Lattice constant c: calculated and measured

hexagonal Mg2Ni: calculated: LDA 12.9 Å; r2SCAN 13.06 Å; PBEsol 13.05 Å; PBE 13.2 Å | experiment: 13.2 Å; 13.19 Å (Ca)
BaHI (P4/nmm): calculated: PBEsol 7.538 Å; r2SCAN 7.808 Å; LDA 7.395 Å | experiment: 7.851 Å (PbFCl type)
Sr3B2O6 (R-3c): calculated: r2SCAN 12.52 Å; HSE06 12.74 Å | experiment: 12.566 Å (diffraction)
VI2 (P-3m1): calculated: PBE+D3(BJ) 6.494 Å | experiment: 6.753 Å (CdI2 type); 6.75 Å (CdI2 type, 298 K); 6.76 Å
Ruddlesden-Popper Ba2SnO4: calculated: LDA 13.12 Å; r2SCAN 13.31 Å; PBE 13.4 Å; PBEsol 13.16 Å; HSE06 13.26 Å | experiment: 13.27 Å
tetragonal Cu2S: calculated: r2SCAN 10.6 Å; PBEsol 10.37 Å | experiment: 11.287 Å (diffraction)
YRu2Ge2 (I4/mmm): calculated: r2SCAN 9.803 Å; PBEsol 9.794 Å | experiment: 9.837 Å (diffraction)
Ti4Nb3Al9 (P4/mmm): calculated: PBEsol 8.138 Å; r2SCAN 8.182 Å | experiment: 8.27 Å (X-ray diffraction)
FeO (R-3m): calculated: PBEsol 8.172 Å | experiment: 7.559 Å (8 K, diffraction); 7.553 Å (10 K, diffraction); 7.547 Å (12 K, diffraction)
Gd2Zn17 (R-3m): calculated: PBE 13.19 Å | experiment: 13.169 Å (diffraction)
Rb2RhF6 (P-3m1): calculated: r2SCAN 4.78 Å | experiment: 4.8 Å (trigonal); 4.81 Å (trigonal, X-ray diffraction)
UPtAl (P-62m): calculated: PBEsol 4.143 Å | experiment: 4.127 Å; 4.124 Å (295 K)
K3B2Nb3O12 (P-62m): calculated: PBE 3.931 Å; r2SCAN 3.898 Å | experiment: 3.983 Å (diffraction)
C2HgN2 (I-42d): calculated: HSE06+D3 8.994 Å; r²SCAN+D3(BJ) 8.715 Å | experiment: 8.896 Å (single crystal); 8.88 Å (tetragonal)
SrAgTeF (P4/nmm): calculated: HSE06 9.703 Å; r2SCAN 9.688 Å; PBEsol 9.465 Å | experiment: 9.595 Å
DyAgSn (P63mc): calculated: PBEsol 7.356 Å | experiment: 7.344 Å (Guinier X-ray powder diffraction)